First-principles data

compound  symmetry  case  method  result  lab value
monoclinic ordered NbAs0.25P0.75  C2, monoclinic  -  r²SCAN  lattice parameter along the a axis 4.763 Å; b-axis length 11.52 Å; c 4.763 Å; lattice angle β of the conventional cell 90.40 °  -
trigonal Ti3Cr3Al2C4 (titanium chromium aluminum carbide)  P3m1, trigonal  substitutional niobium impurity at the titanium site (site 3 of 3), 11.1% Nb substitution  GGA-PBE  lattice parameter along the a axis 3.005 Å; c 17.87 Å; mean dopant–neighbour distance over the 6 closest atoms 2.205 Å; relative change in mean atomic volume 0.600 %  -
omeiite (OsAs2)  Pnnm  Ir substituting for Os, under +0.5% of biaxial strain in the (010) plane, 1 in 8  GGA-PBEsol  lattice parameter along the a axis 5.455 Å; b-axis length 6.179 Å; c 3.025 Å; mean dopant–neighbour distance over the 6 closest atoms 2.487 Å; relative change in mean atomic volume -0.041 %  -
rhombohedral ordered InP0.5As0.5  R-3m, rhombohedral  substitutional silicon impurity at the arsenic site, 25% Si substitution  r²SCAN  lattice parameter along the a axis 3.926 Å; c 19.63 Å; mean dopant–neighbour distance over the 6 closest atoms 2.845 Å; relative change in mean atomic volume -0.166 %  -
monoclinic ordered Hf0.5Ti0.5O2  Cm, monoclinic  substitutional nitrogen impurity at the oxygen site (next to 1 Hf and 2 Ti), 4.17% N substitution  GGA-PBE  lattice parameter along the a axis 12.93 Å; b-axis length 3.905 Å; c 6.830 Å; mean dopant–neighbour distance over the 3 closest atoms 2.120 Å; relative change in mean atomic volume 0.724 %  -
monoclinic ordered In0.5Al0.5N  Cm, monoclinic  substitutional lead impurity at the aluminum site (site 1 of 3), 1 of 9 replaced  GGA-PBE  lattice parameter along the a axis 12.47 Å; b-axis length 3.375 Å; c 8.066 Å; mean dopant–neighbour distance over the 4 closest atoms 2.278 Å; relative change in mean atomic volume 3.722 %  -
tetragonal PbTiO3  P4mm  -  GGA-PBEsol  lattice parameter along the a axis 3.861 Å; c 4.261 Å  a = 3.904, c = 4.152 Å (tetragonal perovskite, 300 K)
TiSiC2  P63mc  -  GGA-PBE  lattice parameter along the a axis 3.237 Å; c 10.41 Å  -